- Co₂GaGe₂ [P3̄m1, No. 164]: PET-OMat-S (machine-learned potential) (remark: without LO-TO splitting) maximum zone-center phonon frequency (no LO-TO splitting) 294 cm^-1
- FeCo₃Pd₂ [P2/m, No. 10], with the lattice vectors of FeCo₃Ni₂: r²SCAN (remark: without LO-TO splitting) maximum zone-center phonon frequency (no LO-TO splitting) 361 cm^-1
- In₃AlP₃Sb [Pmm2, No. 25], (100)-plane biaxial strain: +2%: PET-OMat-S+D3(BJ) (machine-learned potential) (remark: without LO-TO splitting) maximum zone-center phonon frequency (no LO-TO splitting) 376 cm^-1
- C₂F₆O₃ [P1̄, No. 2]: HSE06+D3(BJ) (remark: without LO-TO splitting) maximum zone-center phonon frequency (no LO-TO splitting) 1321 cm^-1
- Y₃Cu₃SiGe₂ [P6̄2m, No. 189]: PET-OMat-S (machine-learned potential) (remark: without LO-TO splitting) maximum zone-center phonon frequency (no LO-TO splitting) 272 cm^-1
- Fe₂CoGe [P4/mmm, No. 123], with the lattice vectors of Fe₂SiGe: PET-OMat-S (machine-learned potential) (remark: without LO-TO splitting) maximum zone-center phonon frequency (no LO-TO splitting) 307 cm^-1
- SrNiF₆ [R3̄m, No. 166], pressure: 8 GPa: GGA-PBEsol (remark: without LO-TO splitting) maximum zone-center phonon frequency (no LO-TO splitting) 657 cm^-1
- In5Sn [C2/m]: GGA-PBEsol (remark: without LO-TO splitting) maximum zone-center phonon frequency (no LO-TO splitting) 113 cm^-1
- rutile germanium dioxide [P4₂/mnm, No. 136]: SOGGA (remark: without LO-TO splitting) maximum zone-center phonon frequency (no LO-TO splitting) 822 cm^-1; vs observed: highest zone-centre phonon = 873 cm⁻¹ (rutile-type, 300 K, micro-Raman spectroscopy)
- BaLa2ZnTe5 [I4/mcm]: PET-MAD-S 1.6 (machine-learned potential) (remark: without LO-TO splitting) maximum zone-center phonon frequency (no LO-TO splitting) 215 cm^-1
- MgCd₃S₄ [P4̄3m, No. 215], -2.4% (001) biaxial strain, out-of-plane dimension fixed: r²SCAN (remark: without LO-TO splitting) maximum zone-center phonon frequency (no LO-TO splitting) 366 cm^-1
- hcp silver, (112̄0)-plane biaxial strain: +2%: HSE (remark: without LO-TO splitting) maximum zone-center phonon frequency (no LO-TO splitting) 147 cm^-1
- K₂Ba₂BiSb [P4̄m2, No. 115]: PBE0 (remark: without LO-TO splitting) maximum zone-center phonon frequency (no LO-TO splitting) 128 cm^-1
- LaLiSTe [R-3m]: BEEF-vdW (remark: without LO-TO splitting) maximum zone-center phonon frequency (no LO-TO splitting) 335 cm^-1
- TaRhPdAg [Pmmm, No. 47]: HSE (remark: without LO-TO splitting) maximum zone-center phonon frequency (no LO-TO splitting) 230 cm^-1
- Li₂TeS₃ [Cc, No. 9]: GGA-PBEsol (remark: without LO-TO splitting) maximum zone-center phonon frequency (no LO-TO splitting) 348 cm^-1; vs observed: Li2TeS3 (P21/c): highest zone-centre phonon = 364 cm⁻¹ (powder, FT-Raman spectroscopy)
- WPd₃In₂ [P4/mmm, No. 123]: PET-OMat-S (machine-learned potential) (remark: without LO-TO splitting) maximum zone-center phonon frequency (no LO-TO splitting) 167 cm^-1
- BaBiAsO₆ [P312, No. 149]: MACE-MPA-0 (machine-learned potential) (remark: without LO-TO splitting) maximum zone-center phonon frequency (no LO-TO splitting) 598 cm^-1
- YLu₃Zr₂P₆ [Amm2, No. 38], +1.5% (010) biaxial strain, out-of-plane dimension fixed: GGA-PBEsol (remark: without LO-TO splitting) maximum zone-center phonon frequency (no LO-TO splitting) 351 cm^-1
- Ba₂Nb₂O₇ [C2/m, No. 12]: BEEF-vdW (remark: without LO-TO splitting) maximum zone-center phonon frequency (no LO-TO splitting) 857 cm^-1
- Li₃YSc₂S₃Te₃ [P31m, No. 157], (101̄0)-plane biaxial strain: +0.8%: PET-OMAD-S (machine-learned potential) (remark: without LO-TO splitting) maximum zone-center phonon frequency (no LO-TO splitting) 372 cm^-1
- MgYIr2Ga2 [P-3m1], -1% biaxial strain in the (0001) plane: MACE-MPA-0 (machine-learned potential) (remark: without LO-TO splitting) maximum zone-center phonon frequency (no LO-TO splitting) 268 cm^-1
- Al3PBi2 [P3m1]: r²SCAN (remark: without LO-TO splitting) maximum zone-center phonon frequency (no LO-TO splitting) 418 cm^-1
- GeTe2 [P21/c], at 1.5 GPa: rVV10 (remark: without LO-TO splitting) maximum zone-center phonon frequency (no LO-TO splitting) 212 cm^-1
- Al₄NP₂As [Cm, No. 8]: r²SCAN (remark: without LO-TO splitting) maximum zone-center phonon frequency (no LO-TO splitting) 638 cm^-1
- CrMn₂Ni [P4/mmm, No. 123], ε_[100] = +0.75%, uniaxial: PET-OMat-S (machine-learned potential) (remark: without LO-TO splitting) maximum zone-center phonon frequency (no LO-TO splitting) 257 cm^-1
- RhPdO2 [R-3m]: AM05 (remark: without LO-TO splitting) maximum zone-center phonon frequency (no LO-TO splitting) 675 cm^-1; vs observed: highest zone-centre phonon = 664 cm⁻¹ (delafossite, A1g, highest of Raman-active modes only, Raman scattering)
- TaW₃Mo₄ [Pmm2, No. 25]: GGA-PBEsol (remark: without LO-TO splitting) maximum zone-center phonon frequency (no LO-TO splitting) 279 cm^-1
- Hg₂SSe [Pmc2₁, No. 26]: GGA-PBEsol (remark: without LO-TO splitting) maximum zone-center phonon frequency (no LO-TO splitting) 259 cm^-1
- MgSc₂Zn [Fm3̄m, No. 225]: HSE03 (remark: without LO-TO splitting) maximum zone-center phonon frequency (no LO-TO splitting) 276 cm^-1
- chalcopyrite copper aluminum diselenide, ε_[110] = +1.5%, uniaxial: r²SCAN (remark: without LO-TO splitting) maximum zone-center phonon frequency (no LO-TO splitting) 362 cm^-1
- CdMg₂SeTe₂ [I4̄m2, No. 119]: r²SCAN (remark: without LO-TO splitting) maximum zone-center phonon frequency (no LO-TO splitting) 282 cm^-1